Simulation summary

1. BiSbSe2Te, 2D slab, +4% uniaxial strain along the shortest lattice vector, other dimensions fixed: DFT-HSE06 theoretical minimum direct band gap 1.573 eV
2. GeSi11 (space group Cm, no. 8), +3.6% equibiaxial strain in (001), other strain components zero: GFN1-xTB (tight binding) theoretical minimum direct band gap 0.722 eV
3. wolframite-type ScTaO4 (space group P2/c, no. 13): DFT (LDA) theoretical minimum direct band gap 3.940 eV
4. Ge2HfSnO6 (space group I4mm, no. 107), under 6 GPa: DFT-r2SCAN theoretical minimum direct band gap 2.796 eV
5. cubic perovskite BaZrO3: PBE0 theoretical minimum direct band gap 5.695 eV [lab value: smallest direct gap = 5.3 eV (cubic perovskite, Gamma-Gamma)]
6. La2Zn3Sb4 (space group P-43m, no. 215), under 1 GPa: DFT-HSE06 theoretical minimum direct band gap 1.496 eV
7. LiScAs2O7 (space group C2): DFT (LDA) theoretical minimum direct band gap 3.458 eV
8. InPS4 (space group I-4, no. 82): HSE03 theoretical minimum direct band gap 3.403 eV [lab value: band gap = 3.44 eV]
9. HfZr3O8 (space group P-4m2, no. 115), +1.5% (001) biaxial strain: GW (G₀W₀@PBE) theoretical minimum direct band gap 5.438 eV
10. Ga5P2As2Sb (space group I-4m2, no. 119): PBEsol0 theoretical minimum direct band gap 1.934 eV
11. Ge2PBr, 2D slab, uniaxial strain of -1.2% parallel to the shortest primitive vector: HSE06@PBE theoretical minimum direct band gap 1.926 eV
12. Rb2Cs2PCl (space group R-3m, no. 166): DFT-PBE (remark: doubtful: the gap is so narrow that the bands may be crossed or inverted) theoretical minimum direct band gap 0.279 eV
13. NaBiO3 (space group R-3), on the lattice of NaNbO3: HSE06@PBE theoretical minimum direct band gap 3.243 eV
14. La2YAlO6 (space group Amm2, no. 38): B3LYP theoretical minimum direct band gap 4.974 eV
15. Li2GeWO6 (space group P4/m, no. 83): DFT-r2SCAN theoretical minimum direct band gap 2.679 eV
16. Cd2ZnTe3 (space group I-4m2, no. 119), -3% (001) biaxial strain: mBJ theoretical minimum direct band gap 1.787 eV
17. InGa3Te4 (space group P3m1): PBE+D3 theoretical minimum direct band gap 0.269 eV
18. Mg3ZnO4 (space group Cmmm, no. 65): HSE06@PBE theoretical minimum direct band gap 5.076 eV
19. HgZn3S2Se2 (space group Pmm2, no. 25): DFT-r2SCAN theoretical minimum direct band gap 1.131 eV
20. HgAl2Te4 (space group I-4), at 1 GPa: DFT (LDA) theoretical minimum direct band gap 1.470 eV
21. cristobalite-like BPO4, -1.6% (001) biaxial strain: HSE06@PBE theoretical minimum direct band gap 9.776 eV
22. CdSnO3 (space group C2/m): HSE06@PBE theoretical minimum direct band gap 2.111 eV [lab value: CdSnO3 (Pnma): optical gap = 3.0 eV (at an unstated temperature)]
23. Cu10Hg2Sb4S13 (space group I-42m): DFT (LDA) theoretical minimum direct band gap 0.312 eV
24. Sc3InO6 (space group R3, no. 146): DFT-HSE06 theoretical minimum direct band gap 5.426 eV
25. GeSi2N4 (space group Imma, no. 74), ε_[100] = +1.2%, uniaxial: PBE+D3 theoretical minimum direct band gap 1.771 eV
26. Mg2SnGeN4 (space group Pc, no. 7), +1% (001) biaxial strain: DFT-PBEsol theoretical minimum direct band gap 1.759 eV
27. AlBN2 (space group P3m1, no. 156): GW (G₀W₀@PBE) theoretical minimum direct band gap 6.496 eV
28. TiGeSi2O8 (space group Immm, no. 71), +2% equibiaxial strain in (100), other strain components zero: DFT-HSE06 theoretical minimum direct band gap 3.389 eV
29. BaPbTi2O6 (space group Fm-3m, no. 225): WC theoretical minimum direct band gap 2.014 eV
30. w-AlN, ε_[11-20] = +0.75%, uniaxial: GW (G₀W₀@PBE) theoretical minimum direct band gap 5.728 eV [lab value: unstrained AlN (wurtzite, P63mc): band gap = 6.2 eV (300 K, direct)]
31. griceite (LiF), +0.5% (001) biaxial strain: HSE06@PBE theoretical minimum direct band gap 10.98 eV [lab value: unstrained LiF (Fm-3m): optical gap = 12.6 eV (lowest exciton)]
32. LaLuAl2O6 (space group R32, no. 155): DFT (LDA) theoretical minimum direct band gap 4.900 eV